With DFT-PBEsol, we obtain for hexagonal ordered Ta0.5Nb0.5Co3 [P-6m2] (remark: doubtful: the k-mesh, or the interpolation on it, may be too coarse) an average DOS within approximately ±0.2 eV of the Fermi level of 0.936 states/eV per atom.
Calculations on tetragonal ScOBiS2 [P4/nmm] with r2SCAN+D3(BJ) yield a ΔH_f of -1.82 eV atom⁻¹.
With rev-vdW-DF2, we obtain for Ge2Ti2Te5 [P-3m1] (+2% uniaxial strain along [11-20]) a volume of 26.0 Å³/atom.
Calculations on InCuO [Cmme] (at 3 GPa) with DFT-PBEsol yield a calculated energy band gap of 0.00 eV.
With rev-vdW-DF2, we obtain for orthorhombic Cu2OBr2 [Pmmm] a volume of 21.6 Å³/atom.
With DFT-PBEsol, we obtain for triclinic ZrSi2GeO8 [P-1] (at 12 GPa) a harmonic mean of the directional hole effective masses of 1.612 m0.
Calculations on In2AlGaN4 [P3m1] (-0.8% uniaxial strain along [11-20]) with DFT-PBEsol yield an electron band mass of 0.10 m0.
With DFT (LDA), we obtain for hexagonal ZrN [P63/mmc] an average DOS within approximately ±0.2 eV of the Fermi level of 0.372 states/eV per atom.
Calculations on monoclinic ordered W0.5Mo0.5Si2 [C2/m] with revTPSS yield an average DOS within approximately ±0.2 eV of the Fermi level of 0.080 states/eV per atom.
Experimentally, BiNbO4 (Pnna) has a highest zone-centre phonon of 894 cm⁻¹ (powder, Raman scattering at room temperature). With MACE-MPA-0 (machine-learned potential), we obtain for orthorhombic BiNbO4 [Cmmm] (remark: without LO-TO splitting) an ω_max(Γ) of 707 1/cm.
With HSEsol, we obtain for monoclinic ordered Ga0.5Al0.5As [Cm] a calculated energy band gap of 1.86 eV.
Calculations on rutile HfO2 with PET-OMat-S (machine-learned potential) yield a lowest zone-centre optic mode frequency (negative when imaginary) of 94.22 1/cm.
With DFT-PBEsol, we obtain for tetragonal BeZnSnGeP4 [I-4] ([001]–[110] shear strain: +0.75%) a calculated smallest direct gap of 1.119 eV.
Calculations on orthorhombic LaAs3O9 [C2221] with SevenNet-l3i5 (machine-learned potential) yield a lowest zone-centre optic mode frequency (negative when imaginary) of 32.81 1/cm.
Calculations on orthorhombic ordered Ba0.5Sr0.5Hf0.5Zr0.5O3 [Pmmm] with DFT-PBE (remark: doubtful) yield a harmonic mean of the directional hole effective masses of 1.278 m0.
With PBE+D3(BJ), we obtain for CdI2-type TiBr2 [P-3m1] (on the lattice of TiTe2) (remark: doubtful) a c-axis unscreened plasma energy of 0.591 eV and a ρλ figure of merit for c-axis transport of 301.7 10⁻¹⁶ Ω m².
Calculations on trigonal YSc2N3 [P-3m1] (ε_[1-100] = +0.8%, uniaxial) with DFT-PBE yield a calculated energy band gap of 0.00 eV.
With r2SCAN+rVV10, we obtain for monoclinic ordered W0.5Mo0.5Se0.25Te1.75 [Pm] a length of lattice vector a of 6.228 angstrom, a lattice constant b of 3.472 angstrom, a unit-cell parameter c of 14.17 angstrom, a mass per unit volume of 8.306 g/cc, an average nearest-neighbor distance ⟨d_NN⟩ of 2.715 angstrom and a conventional-cell β of 91.21 deg.
With DFT-PBEsol, we obtain for monoclinic Ta2NbN3 [Cm] ((001)-plane biaxial strain: +1%) (remark: doubtful) an average DOS within approximately ±0.2 eV of the Fermi level of 0.056 states/eV per atom.
Calculations on orthorhombic In4Ga2As3Sb3 [Amm2] with PBE+D4 yield a volume of 24.4 Å³/atom.
When LiCl (rock salt, Fm-3m) at ambient pressure is measured, the band gap is 9.4 eV (mostly low-temperature values). With mBJ, we obtain for B1 LiCl (at 12 GPa) a calculated energy band gap of 8.57 eV.
Calculations on Ge2CO6 [C2] (on the lattice of Si2CO6) with DFT-PBEsol yield an average nearest-neighbor distance ⟨d_NN⟩ of 1.536 angstrom and a mean Ge-site bond distance (CN = 4) of 1.749 angstrom.
With SevenNet-0 (machine-learned potential), we obtain for hexagonal Ni3CuIn2 [P-6m2] (at 12 GPa) a volume of 13.2 Å³/atom.
With EAM (force field), we obtain for Ni5Au3 [I4/mmm] a volume of 13.3 Å³/atom.
With PW91, we obtain for β-CoAl a volume of 11.6 Å³/atom.
Calculations on PtCd2Zn [P4/mmm] (-2% uniaxial strain along [001]) with optB88-vdW yield an average DOS within approximately ±0.2 eV of the Fermi level of 0.370 states/eV per atom, a ⟨v_F⟩ of 9.320 10⁵ m/s and a tension-positive uniaxial stress of -3.029 GPa.
With AM05, we obtain for tetragonal Sc2ZnSi [P4/mmm] (at 1.5 GPa) an average DOS within approximately ±0.2 eV of the Fermi level of 0.661 states/eV per atom and a ⟨v_F⟩ of 2.949 10⁵ m/s.
With optB88-vdW, we obtain for trigonal Hf3S4Se2 [P-3m1] a volume of 23.3 Å³/atom.
With DFT (LDA), we obtain for HgBa2Ca2Cu3O8 [P4/mmm] a volume of 14.0 Å³/atom.
With DFT-PBEsol, we obtain for Hf2ZrMoN4 [P3m1] (+3.6% shear strain between [1-100] and [0001]) an average nearest-neighbor distance ⟨d_NN⟩ of 2.206 angstrom, a shortest Zr nearest-neighbour distance of 2.290 angstrom and a distance from Zr to its farthest first-shell neighbor of 2.382 angstrom.
Calculations on NaBiF2Br2 [P4mm] (-1% biaxial strain in the (001) plane) with DFT-PBE (remark: without LO-TO splitting) yield an ω_max(Γ) of 288 1/cm.
Calculations on monoclinic MoSnS4 [P2/m] with DFT-HSE06 yield a calculated energy band gap of 0.00 eV.